Crystal  Symmetry  Case  Functional  Remark  Result  experiment
Pt2In3  P-3m1  Tl atom occupying an In lattice site (11-fold site), substituted fraction x = 1/18  MS-PBEl  -  density of states within about 0.4 eV of the Fermi energy 0.249 states/eV per atom  -
Pb2ZnO2Cl2  C2/m  nanosheet, N = 2 layers  vdW-DF-cx  -  EA 2.8 eV  -
Y2Cd2AlGa  Amm2  -  BEEF-vdW  doubtful: it includes the strain energy of another functional's geometry  mixing enthalpy with respect to P63/mmc YCdAl and P63/mmc YCdGa 0.319 meV per atom  -
TlHBr2  I4/mcm  (100) surface, slab thickness = 11.0 Å  DFT-r2SCAN  -  EA 3.3 eV  -
Sc4S3  Cmmm  neutral S-site vacancy (site 1 of 2), Sc-rich environment, 28 atoms per supercell  r²SCAN+D3(BJ)  -  E_form 0.8 eV  -
Y6PSe3S2  C2/m  -  DFT-HSE06  -  density of states within about 0.4 eV of the Fermi energy 0.315 states/eV per atom  -
tellurium(IV) oxide  Fdd2  (010) surface, slab thickness = 13.2 Å  DFT-r2SCAN  -  ionization potential (IP) 6.2 eV  -
Ga3AlN4  Pmm2  neutral Ga on the Al site, 32-atom simulation cell  DFT-HSE06  -  calculated largest E_g near the Fermi energy 3.464 eV; calculated gap between the highest occupied and lowest unoccupied levels 3.464 eV  Ga3AlN4 (alloy, P63mc): band gap 3.95 eV (film, 106 nm, 300 K, spectroscopic ellipsometry)
In4GaBAs6  Pm  -  DFT-PBEsol  doubtful: the cell and its end members may not have kept one structure  mixing enthalpy with respect to Pm In5BAs6 and Pm Ga5BAs6 11.00 meV per atom  -
RaBe2P2  I4/mmm  -  PET-MAD-S 1.6 (machine-learned potential)  -  lowest optical-branch frequency at the BZ center (negative for an imaginary mode) 88.49 cm^-1  -
InGa2AlS6  C2/c  neutral native In interstitial, 40-atom simulation cell  DFT-HSE06  -  calculated largest E_g near the Fermi energy 1.290 eV; calculated gap between the highest occupied and lowest unoccupied levels 0.000 eV  -
MgTi2Pt2  P4/mbm  neutral interstitial C atom, 30-atom simulation cell  HISS  -  density of states within about 0.4 eV of the Fermi energy 0.343 states/eV per atom  -
As2Sb2Te3  C2/m  -  r²SCAN+rVV10  -  volume per atom 29 Å³/atom  -
In3GaN4  P-4m2  Pb atom occupying a Ga lattice site, substituted fraction x = 1/8  HSE12s  -  maximum spin magnetic moment on a single atom 0.039 μB  -
A15 Cr3Rh  -  -  DFT-r2SCAN  -  length of lattice vector a 4.586 Å; volumetric mass density 8.914 g/cm3; ⟨d_NN⟩ 2.361 Å; mean interatomic distance between rhodium and its 12 nearest neighbouring atoms 2.564 Å  a = 4.673 Å (A15)
Mg5Sc4  I4/mmm  In atom occupying a Mg lattice site (next to 8 Mg and 4 Sc), x_In = 20%  DFT-HSE06  -  density of states within about 0.4 eV of the Fermi energy 0.622 states/eV per atom  -
Be2SeTe  I-42d  (110) surface, slab thickness = 5.7 Å  DFT-PBEsol  -  EA 4.4 eV  -
BaSrAg4Sn2S4Se4  P2  -  DFT-PBEsol  -  mixing enthalpy with respect to C2 BaAg2SnS2Se2 and C2 SrAg2SnS2Se2 -0.707 meV per atom  -
BaScSi  P4/nmm  -  DFT-PBEsol  -  density of states within about 0.4 eV of the Fermi energy 0.802 states/eV per atom  -
SrPtH4  Immm  (001) surface, slab thickness = 7.0 Å  DFT-HSE06  -  calculated direct band gap 3.064 eV  -
HfNbAu  P4/nmm  (100) surface, slab thickness = 6.8 Å  DFT-HSE06  -  calculated band gap 0.0 eV  -
CoPtNi2  P4mm  -  optB88-vdW  -  net spin moment 0.8 μB/atom  -
Zr6FeSb2  P31m  -  DFT (LDA)  -  density of states within about 0.4 eV of the Fermi energy 0.993 states/eV per atom  -
Ti5Te4  I4/m  Pt atom occupying a Ti lattice site (12-fold site), substituted fraction x = 1/15  HSEsol  -  density of states within about 0.4 eV of the Fermi energy 0.539 states/eV per atom  -
CrRu2Sn  R-3m  -  optB88-vdW  -  maximum spin magnetic moment on a single atom 2.476 μB  -
lithia  P42/mnm  (001) surface, slab thickness = 4.6 Å  DFT-HSE06  -  EA 1.7 eV  -
D022 tantalum trialuminide  I4/mmm  -  DFT-r2SCAN  -  length of lattice vector a 3.836 Å; lattice parameter c 8.505 Å  a = 3.84, c = 8.56 Å (DO22)
Mg12AuIn3  P4/mmm  neutral Au on the Mg site (site 2 of 5), 32-atom simulation cell, with respect to the elemental phases  MACE-MPA-0 (machine-learned potential)  -  E_form -0.7 eV  -
Ta3Nb3Ga2N2  Cm  -  DFT (LDA)  doubtful: it includes the strain energy of another functional's geometry  formation energy per atom -0.9 eV/atom  -
delta-Al3Ni2  -  Mg atom occupying a Ni lattice site, substituted fraction x = 1/12  DFT-HSE06  -  density of states within about 0.4 eV of the Fermi energy 0.207 states/eV per atom  -
8H-carborundum  P63mc  O atom occupying a C lattice site (site 3 of 4), x_O = 3.12%  SCAN+rVV10  -  net spin magnetization integrated over the cell 0.000 μB; maximum spin magnetic moment on a single atom 0.000 μB  -
K2TaNbO6  Cm  Hf atom occupying a Ta lattice site, substituted fraction x = 1/4  DD-RSH-CAM  -  calculated gap between the highest occupied and lowest unoccupied levels 0.000 eV; maximum spin magnetic moment on a single atom 0.122 μB  -